First-principles data

Task: estimate the GGA-PBEsol result for Ta2NbGe2 (P4/mbm).
Answer: single-crystal elastic constant C33 279.1 GPa, single-crystal elastic constant C44 130.4 GPa, Hill-averaged Poisson ratio 0.296, longitudinal wave speed cL in a polycrystal 5.173 km s⁻¹, isotropic aggregate VS 2.785 km s⁻¹ and Debye temperature derived from elastic moduli 364.9 K

Q: What does PBE0 give for FrCsKLaI6 (F-43m)?
A: The highest Γ-point phonon frequency of the simulation cell is 140.6 cm⁻¹.

Q: What does GAM give for NaGaH4 (F-43m)?
A: The electron effective mass m* is 0.56 mₑ.

Task: estimate the GGA-PBEsol result for TiPtAl (P63/mmc) (under uniaxial strain of +2.4% in the [11-20] direction, other dimensions fixed).
Answer: density of electronic states g(E) within roughly 0.2 eV on either side of the Fermi level 0.679 states/eV per atom, E_strained − E_unstrained 7.990 meV atom⁻¹ and uniaxial tensile stress (negative in compression) 6.856 GPa

In experiments on unstrained Cu3N (Pm-3m), the volume is 13.87 Å³/atom (diffraction).
Q: What does PBEsol+U give for Cu3N (Pm-3m) (under biaxial strain of +1.5% in the (001) plane)?
A: The volume per atom is 13.5 Å³/atom.

Task: estimate the optB88-vdW result for W2RuPt (Pmmm).
Answer: density of electronic states g(E) within roughly 0.2 eV on either side of the Fermi level 0.591 states/eV per atom and Fermi velocity averaged over the Fermi surface 4.973 10⁵ m/s

Q: What does GGA-PBEsol give for Ba5SSe4 (Immm) (+2.4% uniaxial strain along [010], other dimensions held)?
A: The E_strained − E_unstrained is 5.278 meV atom⁻¹ and the uniaxial tensile stress (negative in compression) is 1.940 GPa.

Q: What does rVV10 give for PdS2Cl2 (C2/m) (remark: doubtful)?
A: The highest Γ-point phonon frequency of the simulation cell is 416.5 cm⁻¹.

Q: What does GGA-PBEsol give for Pd3Pt3Cu2 (Immm)?
A: The longitudinal wave speed cL in a polycrystal is 4.529 km s⁻¹, the isotropic aggregate VS is 2.092 km s⁻¹ and the Debye temperature derived from elastic moduli is 291.5 K.

Task: estimate the GGA-PBEsol result for BaPt2As (I-42d) ([110] axis strained uniaxially by -2%) (remark: doubtful).
Answer: density of electronic states g(E) within roughly 0.2 eV on either side of the Fermi level 0.322 states/eV per atom

Task: estimate the SevenNet-l3i5 (machine-learned potential) result for Cd2PbS2Te (I-4m2).
Answer: softest optical mode frequency at q = 0 (negative if unstable) 25.35 cm⁻¹

Task: estimate the optB86b-vdW result for Ti2CSi (P63/mmc) (under biaxial strain of +0.5% in the (0001) plane) (remark: doubtful).
Answer: density of electronic states g(E) within roughly 0.2 eV on either side of the Fermi level 0.392 states/eV per atom

Task: estimate the GGA-PBEsol result for Na6S2Se (I4/mmm).
Answer: volume per atom 23.9 Å³/atom

Q: What does EAM (force field) give for CoCuNi2 (P2/m)?
A: The compression modulus is 168 GPa.

Task: estimate the DFT-LDA result for GePb3C3Sn (Cm).
Answer: volume per atom 19.1 Å³/atom

Q: What does SG4 give for CaLaZnTaO6 (Cm) (remark: doubtful)?
A: The reciprocal of the direction-averaged inverse hole effective mass is 0.710 mₑ.